{"formula": "AlGa3N4", "sg": "Pmm2", "xc": "SevenNet-0 (machine-learned potential)", "remark": "without LO-TO splitting", "highest phonon wavenumber at q = 0 (without LO–TO splitting) [cm^-1]": 676}
{"formula": "BaCa2Si6", "sg": "R-3", "xc": "PET-OMAD-S (machine-learned potential)", "enthalpy of formation [eV atom⁻¹]": -0.40}
{"formula": "tetragonal tantalum niobium nitride TaNbN", "sg": "P4/nmm, #129", "xc": "PET-OMAD-S (machine-learned potential)", "V/N [Å3/atom]": 12.9}
{"formula": "tetragonal ordered Pd4Te0.5S0.5", "sg": "P-4, #81", "case": "ε_biax = -2.4% in the (001) plane", "xc": "HSE12s", "average DOS within approximately ±0.2 eV of the Fermi level [states/eV per atom]": 0.340, "strain energy [meV atom⁻¹]": 8.693, "average in-plane stress (tensile positive) [GPa]": -3.544}
{"formula": "trigonal ZrSnS3Se", "sg": "P3m1, #156", "xc": "DD-r2SCANH", "theoretical E_gap [eV]": 1.65}
{"formula": "tetragonal AgCu5 intermetallic", "sg": "P4/mmm, #123", "xc": "r2SCAN", "V/N [Å3/atom]": 12.5}
{"formula": "trigonal In2GaNSb2", "sg": "P3m1, #156", "xc": "MACE-MPA-0 (machine-learned potential)", "enthalpy of formation [eV atom⁻¹]": 0.16}
{"formula": "HfZr2Pd", "sg": "P4/mmm", "xc": "r2SCAN", "V/N [Å3/atom]": 20.5}
{"formula": "monoclinic yttrium aluminum gallium nitride Y2AlGaN4", "sg": "C2/m, #12", "xc": "PBEsol", "static dielectric constant κ": 40.0}
{"formula": "rhombohedral GaAl6P4As3", "sg": "R3m, #160", "xc": "PBEsol", "remark": "without LO-TO splitting", "highest phonon wavenumber at q = 0 (without LO–TO splitting) [cm^-1]": 460}
{"formula": "CuScCl4", "sg": "I-4", "xc": "r2SCAN+D3(BJ)", "V/N [Å3/atom]": 25.2}
{"formula": "orthorhombic cobalt arsenide Co5As", "sg": "Cmmm, #65", "xc": "PBEsol", "average DOS within approximately ±0.2 eV of the Fermi level [states/eV per atom]": 1.014, "spin polarization near the Fermi level [%]": -37.54, "largest single-site spin moment (m_max) [μB]": 1.453}
{"formula": "rhombohedral BaGa intermetallic", "sg": "R-3m, #166", "case": "uniaxial strain ε = +3% along [11-20]", "xc": "HISS", "strain energy [meV atom⁻¹]": 5.463, "stress along the uniaxial loading direction (positive for tension) [GPa]": 1.628}
{"formula": "monoclinic ordered InP0.4As0.6", "sg": "Cm, #8", "case": "at 6 GPa", "xc": "AM05", "theoretical smallest direct gap [eV]": 0.392, "measured": "InP0.4As0.6 (alloy, F-43m): band gap 0.79 eV (film, 77 K, photoluminescence)"}
{"formula": "wurtzite cadmium selenide", "sg": "P63mc, #186", "case": "+2% biaxial strain in (10-10), no Poisson relaxation", "xc": "r2SCAN", "strain energy [meV atom⁻¹]": 7.934, "average in-plane stress (tensile positive) [GPa]": 2.106}
{"formula": "Mo3Cu", "sg": "P2/m", "case": "on the lattice of Mo3Ag", "xc": "r2SCAN", "average DOS within approximately ±0.2 eV of the Fermi level [states/eV per atom]": 0.752, "mean Fermi velocity ⟨v_F⟩ [10⁵ m/s]": 3.745}